Computed values

At the DFT (LDA) level, a two-dimensional structure of alpha-stannous oxide (1L nanosheet) shows an ionisation energy of 5.63 eV. When SnO (P4/nmm) is measured, the ionisation energy is 4.65 eV (film, p-type, measured in air, photoelectron spectroscopy in air). According to DFT-HSE06, a two-dimensional structure of ordered WS1.5Se0.5 (space group Pmn21) (3 monolayers) (remark: doubtful) has an ionisation energy of 5.92 eV. According to DFT-PBEsol, the (1 1 0) chalcopyrite-type zinc tin phosphide surface (thickness t = 6.0 Å) has an ionisation energy of 5.18 eV. Measurements on ZnSnP2 (I-42d) find an ionisation energy of 5.2 eV. At the r²SCAN+D3(BJ) level, a sheet of P2Se3 (space group P21/c) (1 layer) shows an ionisation energy of 5.69 eV. According to DFT-PBE, the (110) surface of zinc-blende CdS (space group F-43m) (14.6 Å film) has an ionisation energy of 5.98 eV. In the lab, CdS (phase not stated) shows an ionisation energy of 6.7 eV (single crystal, (110) face, 1x1 surface). According to r²SCAN+D3(BJ), a sheet of Mo4Se7S (space group R3m) (2 layers) (remark: doubtful) has an ionisation energy of 5.21 eV. At the HSE06@PBE level, the (010) surface of beta-TaNO (space group P21/c) (5.0 Å film) shows an ionisation energy of 4.01 eV. According to HSE06@PBE, a (1 0 0) slab of potassium aluminum tetrafluoride (KAlF4) (space group I-4m2) (thickness t = 18.3 Å) has an ionisation energy of 10.74 eV. At the DFT-r2SCAN level, the (11-20) surface of wurtzite HgSe (space group P63mc) (8.9 Å film) shows an ionisation energy of 5.66 eV. In the lab, HgSe (F-43m) shows an ionisation energy of 5.8 eV (photoelectric threshold). At the DFT (LDA) level, the (11-20) surface of Hg4ZnSeTe4 (space group R3m) (6.7 Å film) shows an ionisation energy of 5.17 eV. According to PBEsol+D3(BJ), a (11-20) slab of zinc silicon nitride (ZnSiN2) (space group P3m1) (thickness t = 9.1 Å) has an ionisation energy of 5.17 eV. At the DFT (LDA) level, the (1 0 0) ordered Ga0.5Al0.5P surface (space group P-4m2) (thickness t = 13.4 Å) shows an ionisation energy of 5.64 eV. At the HSE06@PBE level, a (0 1 0) slab of tantala (Ta2O5) (space group Cmmm) (thickness t = 19.7 Å) shows an ionisation energy of 6.87 eV. According to DFT (LDA), a sheet of WSSe (space group P-3m1) (3 layers) (remark: doubtful) has an ionisation energy of 5.11 eV. According to MS2, the (11-20) ordered CdSe0.5Te0.5 surface (space group P3m1) (thickness t = 4.5 Å) has an ionisation energy of 5.86 eV. According to vdW-DF2, the (11-20) MnSiSb2 surface (space group P3m1) (thickness t = 5.9 Å) has an ionisation energy of 4.51 eV. According to DFT-PBEsol, a (0 1 0) slab of zirconium dioxide (ZrO2) (space group Pnma) (thickness t = 5.1 Å) has an ionisation energy of 5.79 eV. At the DFT-PBE level, a (110)-cut slab of indium(III) arsenide (InAs) (approx. thickness 13 Å, Sb instead of the outermost As) shows an ionisation energy of 4.52 eV. According to DFT-r2SCAN, the (11-20) surface of In4GaP5 (space group R3m) (8.2 Å film) has an ionisation energy of 5.49 eV. At the DFT-HSE06 level, a (110)-cut slab of zinc germanium arsenide (ZnGeAs2) (roughly 8 angstroms thick) shows an ionisation energy of 5.28 eV. At the DFT-PBEsol level, a two-dimensional structure of 3R-tungsten disulphide (1L nanosheet) shows an ionisation energy of 5.74 eV. In experiments on WS2 (R3m), the ionisation energy is 5.74 eV (film, 1 layer). At the DFT-r2SCAN level, a two-dimensional structure of WSeTe (remark: doubtful) shows an ionisation energy of 4.75 eV. According to DFT (LDA), a Br atom occupying a Cl lattice site (Br_Cl) (next to 1 Mg and 2 Zn) in a sheet of Mg2ZnCl6 (1 in every 18 substituted) has an ionisation energy of 7.90 eV. According to DFT-PBEsol, the (010) surface of Li2LuBiS4 (space group C2/m) (3.8 Å film) has an ionisation energy of 5.54 eV. According to DFT-PBE, a (1 0 0) slab of hafnia (HfO2) (space group P42/nmc) (thickness t = 9.0 Å) has an ionisation energy of 5.02 eV. According to DFT-PBEsol, the (11-20) La2IrAgSb2 surface (space group R3m) (thickness t = 9.5 Å) has an ionisation energy of 3.68 eV. According to PW91, a sheet of BiSb3Te6 has an ionisation energy of 5.16 eV. According to r²SCAN+rVV10, a sheet of β-PbO (space group Pbcm) (2 layers) has an ionisation energy of 4.96 eV. According to DFT-HSE06, a two-dimensional structure of BiSbIBr5 (remark: doubtful) has an ionisation energy of 7.39 eV. At the DFT (LDA) level, a sheet of SnBiSbTe4 (space group R3m) (1 layer) shows an ionisation energy of 5.15 eV. According to DFT-HSE06, the (0 1 0) In2GaAl3P3As3 surface (space group Cm) (thickness t = 12.1 Å) has an ionisation energy of 5.67 eV. According to HSE06@PBE, a (110)-cut slab of lead(II) selenide (PbSe) (approx. thickness 13 Å, Cd instead of the outermost Pb) has an ionisation energy of 5.43 eV.